Simulation summary

DFT-r2SCAN gives rock-salt SnTe (remark: doubtful: the gap is so narrow that the bands may be crossed or inverted) a calculated VBM–CBM gap of 0.14 eV. As measured, SnTe (Fm-3m) has a band gap of 0.2 eV.

DFT-PBE predicts that chalcopyrite CuInSe2 (space group I-42d) (+0.5% biaxial strain in the (110) plane) has an ε<sub>⊥</sub> (normal to the (110) plane) of -0.415 %.